We ran BEEF-vdW on a (112̄0)-oriented slab of MgCd₂HgTe₄ (magnesium cadmium mercury telluride) (t ≈ 9 Å, outermost Te atoms replaced with S) and found that its electron affinity χ is 4.71 eV. We ran r2SCAN on the (110) surface of CdTe [Pnma] (7.9 Å film) and found that its electron affinity χ is 3.70 eV. Experimentally, CdTe (F-43m) has an electron affinity of 4.28 eV. When the (010) surface of Sr4SbBr5 [C2/m] (4.6 Å film) is calculated with HSE06, the electron affinity χ is 2.40 eV. When the (100) surface of Ga4NPAs2 [I-42m] (10.6 Å film) is calculated with PBEsol, the electron affinity χ is 4.51 eV. We ran BEEF-vdW on the Cd₄MgS₂Te₃(112̄0) surface [R3m, rhombohedral] (slab thickness = 4.4 Å) and found that its electron affinity χ is 3.77 eV. When the (100) facet of Rb₂PdH₄ (rubidium palladium hydride) [I4/mmm, tetragonal] (slab thickness = 6.0 Å) is calculated with r2SCAN, the electron affinity χ is 1.27 eV. We ran r2SCAN on the (010) facet of YNbO₄ (yttrium niobium oxide) [P2/c, monoclinic] (slab thickness = 10.8 Å) and found that its electron affinity χ is 3.64 eV. When the Ca₂H₃Br(101̄0) surface [P3̄m1, trigonal] (slab thickness = 10.0 Å) is calculated with HSE06, the electron affinity χ is 1.17 eV. When the Zn₂MgSSe₂(010) surface [Imm2, orthorhombic] (slab thickness = 10.0 Å) is calculated with PBEsol+D3(BJ), the electron affinity χ is 3.88 eV. We ran HSE06 on Te substituting for S (next to 2 Hf and 1 Zr) in a sheet of Hf3ZrS8 (1 in 24) and found that its electron affinity χ is 4.98 eV. When an isolated sheet of La₂SnI₂ (lanthanum tin iodide) [P3̄m1, trigonal] (thickness of 2 layers) is calculated with r²SCAN+D3(BJ), the electron affinity χ is 4.18 eV. We ran TASK on the (110) facet of SrCaGe (strontium calcium germanide) [F4̄3m, cubic] (slab thickness = 13.0 Å) and found that its electron affinity χ is 1.80 eV. We ran HISS on the Bi₂SO₆(001) surface [C2/c, monoclinic] (slab thickness = 3.9 Å) and found that its electron affinity χ is 1.99 eV. We ran MVS on an isolated sheet of ZnS₂C₂O₆F₆ [R3̄, rhombohedral] (1L nanosheet) and found that its electron affinity χ is 1.19 eV. When the vacancy-ordered double perovskite SnCs₂Br₆(111) surface (slab thickness = 12.5 Å) is calculated with LDA, the electron affinity χ is 5.04 eV. We ran vdW-DF-cx on the (001) facet of GaSb (gallium antimonide) [P4₂/mnm, tetragonal] (slab thickness = 4.3 Å) and found that its electron affinity χ is 3.76 eV. When GaSb (F-43m) is measured, the electron affinity is 4.06 eV (approximate value). When the NaHClBr(010) surface [Cm, monoclinic] (slab thickness = 6.6 Å) is calculated with PBEsol+D3(BJ), the electron affinity χ is 1.95 eV. When the (11-20) surface of InAl4As4Sb [R3m] (4.1 Å film) is calculated with PBEsol, the electron affinity χ is 3.76 eV. When the (001) facet of LiAs (lithium arsenide) [P2₁/c, monoclinic] (slab thickness = 9.4 Å) is calculated with PBEsol, the electron affinity χ is 3.07 eV. When the (112̄0) facet of CaZrNi₂Sb₂ (calcium zirconium nickel antimonide) [R3m, rhombohedral] (slab thickness = 4.3 Å) is calculated with HSE06, the electron affinity χ is 2.76 eV. We ran TM on the (010) facet of CsZnAs (cesium zinc arsenide) [C2/m, monoclinic] (slab thickness = 8.3 Å) and found that its electron affinity χ is 1.60 eV. When the Al₂Ga₂NP₃(112̄0) surface [P3m1, trigonal] (slab thickness = 5.5 Å) is calculated with HSE06, the electron affinity χ is 4.01 eV. When the (10-10) surface of BaCoO2 [P3121] (16.4 Å film) is calculated with r2SCAN, the electron affinity χ is 2.35 eV. We ran r2SCAN on the (110) surface of Cs2PdS2 [Cmc21] (10.6 Å film) and found that its electron affinity χ is 1.47 eV. We ran rVV10 on an isolated sheet of Mo₂S₂SeTe [C2/m, monoclinic] (thickness of 3 layers) (remark: doubtful) and found that its electron affinity χ is 4.05 eV. We ran rVV10 on an isolated sheet of ordered PtSe₁.₅Te₀.₅ [P2₁/m, monoclinic] (1L nanosheet) and found that its electron affinity χ is 5.04 eV. When the HgAg₂GeSSe₃(010) surface [Cm, monoclinic] (slab thickness = 16.6 Å) is calculated with WC, the electron affinity χ is 5.07 eV. We ran HSE06 on the (010) surface of LuO2 [C2/m] (5.3 Å film) and found that its electron affinity χ is 1.41 eV. When the (110) surface of chalcopyrite GaAlAs2 [I-42d] (6.0 Å film) is calculated with LDA, the electron affinity χ is 4.98 eV. When the Bi₂O₂S(100) surface [Pnnm, orthorhombic] (slab thickness = 5.7 Å) is calculated with r²SCAN+rVV10, the electron affinity χ is 3.98 eV. When the (010) surface of Sr2HfTe4 [Pbam] (19.7 Å film) is calculated with TASK, the electron affinity χ is 2.91 eV. We ran r2SCAN on the (100) facet of MgZn₂S₃ (magnesium zinc sulfide) [Cmc2₁, orthorhombic] (slab thickness = 11.6 Å) and found that its electron affinity χ is 3.27 eV.